DFT results

Compound & Symmetry & Case & Theory & Remark & Result & lab value \\
\hline
C1 K6 Se1 & P-6m2 & external pressure of 12 GPa & PBEsol & - & a 4.889 Å; unit-cell parameter c 8.690 Å; theoretical density 3.006 g cm⁻³; nearest-neighbor distance averaged over all atoms 2.748 Å; first-shell ⟨d⟩ at the K site 2.910 Å & - \\
2H-silver aluminum oxide & - & ε$_{biax}$ = +1% in the (0001) plane & PBE+D3(BJ) & - & mean atomic volume 11.4 Å^3/atom & unstrained AgAlO2 (P63/mmc): volume 11.09 Å³/atom (diffraction) \\
As1 Bi1 Pd2 Sr1 & I4mm & - & LAK & doubtful: it includes the strain energy of another functional's geometry & ΔH$_{f}$ -0.56 eV per atom & - \\
Fe1 Mn1 Ni2 & P4/mmm & - & PW91 & - & density of states N(E) averaged over approximately E$_{F}$ ± 0.2 eV 0.762 states/eV per atom; mean Fermi speed 3.432 10⁵ m/s; near-E$_{F}$ spin polarization -38.60 %; largest on-site spin moment 3.363 μB & - \\
MoGeSi & I4mm & +1.6% biaxial strain in the (001) plane & PBEsol & doubtful: the average over energy may be far from the value at the Fermi level itself, and can even change the other way & density of states N(E) averaged over approximately E$_{F}$ ± 0.2 eV 0.113 states/eV per atom & - \\
Ba2 O6 Sc1 Ta1 & Pmm2 & - & r2SCAN+rVV10 & - & theoretical band gap E$_{g}$ 1.63 eV & Ba2 O6 Sc1 Ta1 (Fm-3m): band gap 4.66 eV (powder, diffuse reflectance) \\
half-Heusler LuPtBi & F-43m & - & PBEsol & - & density of states N(E) averaged over approximately E$_{F}$ ± 0.2 eV 0.065 states/eV per atom & - \\
Ge1 Si3 & P3m1 & +3% (0001) biaxial strain, out-of-plane dimension fixed & r²SCAN & without LO-TO splitting & maximum zone-center phonon frequency (no LO-TO splitting) 468 cm^-1 & Si0.75Ge0.25 (diamond-type random alloy, Fd-3m): highest zone-centre phonon 502 cm⁻¹ (film, 300 K, Raman scattering) \\
V2CrCo6Ni3 & R-3m & - & PBE & - & largest on-site spin moment 1.520 μB & - \\
Cd3Mn2Te5 & R-3m & +0.75% uniaxial strain along [11-20] & PBEsol & not the ground state & unit-cell parameter c 50.90 Å; theoretical density 7.116 g cm⁻³; nearest-neighbor distance averaged over all atoms 2.879 Å; minimum distance from Cd to its nearest neighbors 2.922 Å; longest Cd bond length in the first coordination shell 3.095 Å; ⟨ε$_{⊥}$⟩ -0.212 % & - \\
Pd2TeSeS2 & - & sheet & r²SCAN & - & theoretical band gap E$_{g}$ 1.35 eV & - \\
Nb3 S4 Se2 & - & nanosheet & PBEsol & - & density of states N(E) averaged over approximately E$_{F}$ ± 0.2 eV 0.883 states/eV per atom & - \\
CdSnPSb & R3m & at 6 GPa & SevenNet-0 (machine-learned potential) & doubtful: it relaxed to a cell whose proportions differ from the given one's by over 8% & mean atomic volume 27.3 Å^3/atom & - \\
WTe2 & - & sheet & PBE & - & E$_{vac}$ − E$_{F}$ 4.36 eV & - \\
Cd1 Pb1 Se2 & R-3m & - & SevenNet-l3i5 (machine-learned potential) & - & arithmetic mean of the Voigt and Reuss shear moduli 20.94 GPa; Hill-averaged Young's modulus 56.11 GPa; elastic stiffness coefficient c$_{11}$ 83.03 GPa; elastic stiffness coefficient c$_{12}$ 45.30 GPa; elastic stiffness coefficient c$_{13}$ 45.96 GPa; elastic stiffness coefficient c$_{33}$ 84.45 GPa & - \\
CdS (cadmium(II) sulfide) & Cmcm & lattice parameters set to MnS values & PBEsol & - & arithmetic mean of the Voigt and Reuss shear moduli 20.74 GPa; Hill-averaged Young's modulus 58.04 GPa; ν (Hill average) 0.400; v$_{L}$ (polycrystal) 4.467 km s⁻¹; polycrystalline shear wave velocity 1.827 km s⁻¹; Debye temperature derived from elastic moduli 229.5 K & unstrained CdS (P63mc): shear modulus 15 GPa; unstrained CdS (hexagonal, P63mc): Young's modulus 42 GPa (polycrystal, 293 K), Poisson's ratio 0.38 (polycrystal, 293 K); unstrained CdS (hexagonal, point group 6mm, P63mc): transverse speed of sound 1800 m/s, or 1.8 km/s (single crystal, shear mode); unstrained CdS (wurtzite, P63mc): longitudinal speed of sound 4.24 km/s, Debye temperature 215 K (calorimetric, low-temperature limit) \\
In6SbAs5 & P3m1 & -3% uniaxial strain along [0001] & PBE & - & mean atomic volume 30.1 Å^3/atom & - \\
3C-aluminum nitride & - & +2% (111) biaxial strain, out-of-plane dimension fixed & r²SCAN & - & lowest zone-center optical phonon frequency (negative if imaginary) 620.0 cm^-1 & - \\
B1 Ga6 Si2 & P-62m & - & SevenNet-l3i5 (machine-learned potential) & - & lowest zone-center optical phonon frequency (negative if imaginary) -51.34 cm^-1 & - \\
TaNb2Mo3Co7 & R3m & - & r²SCAN & - & total magnetic moment per atom 0.91 μB per atom & - \\
Hf3 O8 Zr1 & Pm-3m & - & PBE+U & - & theoretical direct band gap 3.426 eV & - \\
Li4Co3OF8 & Cm & -1% biaxial strain in the (100) plane & PBEsol & - & total magnetic moment per atom 0.56 μB per atom & - \\
I2 K1 Tl1 & P-3m1 & - & RPBE & without LO-TO splitting & maximum zone-center phonon frequency (no LO-TO splitting) 98 cm^-1 & - \\
Ge1 O4 Si1 & Cmmm & ε$_{biax}$ = +0.8% in the (001) plane & PBE & - & longest Ge bond length in the first coordination shell 1.977 Å; perpendicular strain ε$_{⊥}$ along the (001) normal -0.439 % & - \\
Bi4 Sb2 Te9 & - & nanosheet, under an in-plane biaxial strain of -0.5% & PBEsol & - & nearest-neighbor distance averaged over all atoms 3.035 Å; vertical height h between the lowest and highest atoms 7.544 Å; minimum distance from Te to its nearest neighbors 2.960 Å; longest Te bond length in the first coordination shell 3.229 Å & - \\
BiBr$_{3}$ (bismuth tribromide) & P6$_{3}$22 & -4.5% (0001) biaxial strain, out-of-plane dimension fixed & r2SCAN+D3(BJ) & - & theoretical direct band gap 2.572 eV & - \\
BiTaSe4 & Cmmm & - & PBE & - & ΔH$_{f}$ -0.35 eV per atom & - \\
Ba2 O6 Sn1 Ti1 & P4/mmm & +2% (110) biaxial strain, out-of-plane dimension fixed & r²SCAN & - & electron effective mass 0.38 m0 & - \\
Cl6 Cs2 Cu1 Dy1 & Fm-3m & - & PBEsol & - & total magnetic moment per atom 0.50 μB per atom & - \\
GaSc3N4 & P-43m & - & PBEsol & - & theoretical density 3.999 g cm⁻³; nearest-neighbor distance averaged over all atoms 2.031 Å; a 4.765 Å; average nearest-neighbor distance at the 4-coordinate Sc site 2.086 Å & - \\
Al2 S1 Se1 & P-3m1 & - & PBE+D3(BJ) & - & elastic stiffness coefficient c$_{33}$ 37.55 GPa; elastic stiffness coefficient c$_{44}$ 8.85 GPa; ν (Hill average) 0.250 & - \\
Al3 La2 Lu1 O9 & P-3m1 & - & r²SCAN & - & mean atomic volume 10.5 Å^3/atom & - \\